Simulation summary

Hf3Si2 in P4/mbm by r2SCAN => reflectance at a wavelength of 450 nm 44 %, reflectance at a wavelength of 550 nm 48 %, reflectance at a wavelength of 633 nm 49 %, reflectance at a wavelength of 650 nm 48 %
In2Ba3Se6 in C2/c, No. 15 by r2SCAN+rVV10 => atomic volume 31.7 A^3/atom
FeNi6Rh in P-6m2 by r2SCAN => saturation magnetization 1.13 T, spin polarization at the Fermi level -67 %
Sn2AuPdSr in P4/nmm, No. 129 by r2SCAN => mean Bader basin volume V_Bader of Sr 19.9 Å^3, mean Bader basin volume V_Bader of Pd 24.9 Å^3, mean Bader basin volume V_Bader of Au 26.7 Å^3, mean Bader basin volume V_Bader of Sn 24.5 Å^3
LuP3O9 in Cc, No. 9 by r2SCAN+SOC => energy separation of the spin-split valence bands 13 meV, spin-splitting parameter α of the valence band 0.09 eV Å, CB spin splitting 0.00 meV
ScVRu2 in P4/mmm by r2SCAN => absorption cross section per particle volume (C_abs/V) for a small sphere immersed in water, 400 to 700 nm 8.6 μm²/μm³, absorption cross section per particle volume (C_abs/V) for a small sphere immersed in water, 700 to 1350 nm 2.5 μm²/μm³
GaCa3N3 in R3m, No. 160 by r2SCAN => energy above the ground-state hull 94 meV per atom, E_coh 4.22 eV per atom, density 3.28 g/cc
Mg2Ru2Ge in P4/mbm by r2SCAN => ruthenium 4d occupation number per atom 7.8, centroid of the occupied Ru 4d PDOS (EF = 0) -2.21 eV, germanium 4s occupation number per atom 1.4, centroid of the occupied Ge 4s PDOS (EF = 0) -9.31 eV, germanium 4p occupation number per atom 3.0, centroid of the occupied Ge 4p PDOS (EF = 0) -3.69 eV
K3Ti8O17 in Cm by r2SCAN+U => dNN(Ti–O) 1.73 Å, dNN(K–O) 2.65 Å
BaTmAuTe3 in Cmcm by r2SCAN+rVV10 (remark: 4f levels left out) => energy above the ground-state hull 1 meV per atom, density 7.89 g/cc, energy of formation including the spin-orbit interaction -1.408 eV per atom
Y3NS2 in P-3m1, No. 164 by r2SCAN => imaginary dielectric function ε2 (interband only) at 3 eV 1.2, imaginary dielectric function ε2 (interband only) at 5 eV 5.0
Pt5YSb in P4/mmm, No. 123 by r2SCAN => imaginary dielectric function ε2 (interband only) at 0.5 eV 34, imaginary dielectric function ε2 (interband only) at 0.75 eV 27, imaginary dielectric function ε2 (interband only) at 1 eV 23, imaginary dielectric function ε2 (interband only) at 1.25 eV 31, imaginary dielectric function ε2 (interband only) at 1.5 eV 47, imaginary dielectric function ε2 (interband only) at 2 eV 39
Ag2NaSbBr8 in P2/m, No. 10 by r2SCAN+rVV10 => net magnetic moment μ 0.05 μ_B/atom
SnAlPt in F-43m, No. 216 by r2SCAN => absorption cross section per particle volume (C_abs/V) for a small sphere immersed in water, 400 to 700 nm 23 μm²/μm³, absorption cross section per particle volume (C_abs/V) for a small sphere immersed in water, 700 to 1350 nm 5.9 μm²/μm³
ordered Mg2In0.5Ga2.5 in P4/mmm, No. 123 by r2SCAN => CIELAB lightness L* 93, color coordinate a* 0.00, b* (CIELAB color) -2, C* (CIELAB color) 2
PaGaCl5 in C2/c, No. 15 by HSE06 => calculated direct band gap 3.29 eV
BiHfGe2O8 in I-4m2 by r2SCAN => fraction of daylight transmitted by a 10-nm-thick film 81 %, spectral extent of optical hyperbolicity 0.96 eV, mean interband ε″ (800–2500 nm) 0.01
AuNpO8Te2 in C2/m, No. 12 by r2SCAN+rVV10 => effective DOS Nv (T = 300 K) 1.1e+21 cm^-3, energy separation between the two highest valence bands 0.02 eV
SnCu2BaGe in P4/nmm, No. 129 by r2SCAN => ε1 at 633 nm -4.8, dielectric loss factor ε″ at 633 nm wavelength 10
Ni8Cr in I4/mmm, No. 139 by r2SCAN => net magnetic moment μ 0.81 μ_B/atom [observed: Ni8Cr (alloy, Fm-3m): saturation moment per atom = 0.0415 μB (5 K, SQUID magnetometry)]
Ga9Zr2Mg in P4/mmm, No. 123 by r2SCAN => mean atoms-in-molecules (AIM) charge on Mg 1.61 e, mean atoms-in-molecules (AIM) charge on Zr 1.30 e, mean atoms-in-molecules (AIM) charge on Ga -0.47 e
BiSr2BaNa3As2 in Amm2, No. 38 by r2SCAN+rVV10 => dNN(Na–As) 3.00 Å, dNN(Na–Bi) 3.08 Å, dNN(Sr–As) 3.34 Å, dNN(Ba–As) 3.42 Å
TbNiSb2 in P4/nmm by r2SCAN => imaginary dielectric function ε2 (interband only) at 0.5 eV 97, imaginary dielectric function ε2 (interband only) at 0.75 eV 53, imaginary dielectric function ε2 (interband only) at 1 eV 30, imaginary dielectric function ε2 (interband only) at 1.25 eV 23, imaginary dielectric function ε2 (interband only) at 1.5 eV 14, imaginary dielectric function ε2 (interband only) at 2 eV 8.9
ordered Ba0.75Ca0.25S in P4/mmm, No. 123 by r2SCAN+rVV10 => bulk/shear modulus ratio 1.72, longitudinal sound velocity 4.68 km s⁻¹, shear-wave speed cs 2.68 km s⁻¹, mean sound velocity vm 2.97 km s⁻¹, Debye temperature (ΘD) 283 K, amorphous limit of the lattice thermal conductivity 0.57 W m⁻¹ K⁻¹